| Formula | Symmetry | Case | Method | Remark | Result | experimental value |
|---|---|---|---|---|---|---|
| PdNiSi2 | #11 | - | revTPSS | - | N(E) within ~0.2 eV of EF 0.344 states/eV per atom | - |
| Ni4GeSi3 | #6 | -2.4% biaxial strain in the (001) plane | PET-OMat-S (machine-learned potential) | - | E(ε) − E(0) 10.83 meV per atom; mean biaxial stress (tension positive) -5.930 GPa | - |
| hcp Y | P63/mmc | - | PET-MAD-S 1.6 (machine-learned potential) | - | cell volume per atom 33.6 Å3/atom | volume 33.18 Å³/atom (diffraction) |
| bismuth iron oxide (BiFeO3) | #161 | at 5 GPa | AM05 | - | total magnetic moment per atom 0.00 μB/atom | BiFeO3 (perovskite): saturation moment per atom 0.01 μB (in a saturating field, 5 K, weak ferromagnetism of canted antiferromagnet, epitaxial film, SQUID magnetometry) |
| anti-NiAs-type niobium(III) nitride | - | - | DFT-PBEsol | doubtful: it includes the strain energy of another functional's geometry | E_f -1.57 eV atom⁻¹ | NbN (phase not stated): formation enthalpy -56.2 kcal/mol (298 K) |
| Ni3Cu4 | C2/m | +1.5% uniaxial strain along [010] | DFT (LDA) | - | largest local spin magnetic moment μ_spin 0.000 Bohr magnetons | - |
| Ag2PbTiO4 | #164 | at 4 GPa | DFT (r2SCAN) | - | total magnetic moment per atom 0.09 μB/atom | - |
| alpha-ThSi2-type strontium disilicide | - | -2.4% uniaxial strain along [001] | DFT (r2SCAN) | - | N(E) within ~0.2 eV of EF 0.286 states/eV per atom; E(ε) − E(0) 6.418 meV per atom; tension-positive uniaxial stress -3.738 GPa | - |